DFT results

- AgLa₅S₈ (space group I4̄, tetragonal): DFT-PBEsol mean atomic volume 23 Å³/atom
- Al₂CO (space group P4̄m2, tetragonal), (001)-plane biaxial strain: +1.5%: DFT-r2SCAN mean atomic volume 11 Å³/atom
- FrCdCl3 (space group Pm-3m): DFT-r2SCAN mean atomic volume 30 Å³/atom
- Nb₂TaZrGe₂ (space group P4mm, tetragonal): PET-OMAD-S (machine-learned potential) mean atomic volume 17 Å³/atom
- zinc-blende SrO (space group F-43m): vdW-DF-cx mean atomic volume 21 Å³/atom [measured: SrO (Fm-3m): volume = 17.18 Å³/atom (diffraction)]
- SnAuAs (space group R3m, rhombohedral): DFT-PBEsol mean atomic volume 29 Å³/atom
- AgHg2InSe4 (space group I-42m), -2% biaxial strain in the (001) plane: PET-MAD-S 1.6 (machine-learned potential) mean atomic volume 29 Å³/atom
- Na3TeF (space group Pm-3m): CHGNet 0.3.0 (machine-learned potential) mean atomic volume 20 Å³/atom
- Sb₂Se₃ (space group P3̄m1, trigonal): r2SCAN+D3(BJ) mean atomic volume 28 Å³/atom [measured: Sb2Se3 (Pnma): volume = 27.09 Å³/atom (diffraction)]
- Sn₂AlCuO₆ (space group R3, rhombohedral), P = 4 GPa: rigid-ion Morse (force field) mean atomic volume 10 Å³/atom
- ZnCdMgO₃ (space group P3m1, trigonal), uniaxially strained by +1.5% along [11̄00]: r2SCAN-L mean atomic volume 13 Å³/atom
- half-Heusler CoZrSb: optB88-vdW mean atomic volume 19 Å³/atom
- ordered Sn₀.₂₅Si₀.₇₅ (space group Cmcm, orthorhombic), (100)-plane biaxial strain: -2.25%: SevenNet-l3i5 (machine-learned potential) mean atomic volume 23 Å³/atom
- Hg₂ZnMgS₄ (space group Cm, monoclinic): DFT-PBEsol mean atomic volume 23 Å³/atom
- Sb₃AsS₂Se₄ (space group Cm, monoclinic): HSE06+D3(BJ) mean atomic volume 24 Å³/atom
- La2Rh2Sb (space group Immm): OFR2 mean atomic volume 23 Å³/atom
- IrSrGe₂ (space group R3̄m, rhombohedral), (0001)-plane biaxial strain: +2.25%: PET-OMAD-S (machine-learned potential) mean atomic volume 21 Å³/atom
- BeMgGe₂P₄ (space group I4̄, tetragonal), (001)-plane biaxial strain: -2.4%: rSCAN mean atomic volume 19 Å³/atom
- V₆SiAs (space group Pm3̄, cubic): DFT-r2SCAN mean atomic volume 13 Å³/atom
- 33R-SiC (space group R3m, rhombohedral), (112̄0)-plane biaxial strain: +1%: PET-OMat-S (machine-learned potential) mean atomic volume 11 Å³/atom [measured: unstrained SiC (P3m1): volume = 10.35 Å³/atom (diffraction)]
- Zn₄ScBa (space group Pmmm, orthorhombic): DFT-r2SCAN mean atomic volume 22 Å³/atom
- NiCrBaAs₂ (space group I4̄m2, tetragonal): DFT-r2SCAN (remark: doubtful) mean atomic volume 21 Å³/atom
- BiAuKCs (space group Ama2, orthorhombic): DFT-r2SCAN mean atomic volume 41 Å³/atom
- rutile RuO₂: DFT-HSE06 mean atomic volume 10 Å³/atom [measured: volume = 10.46 Å³/atom (diffraction)]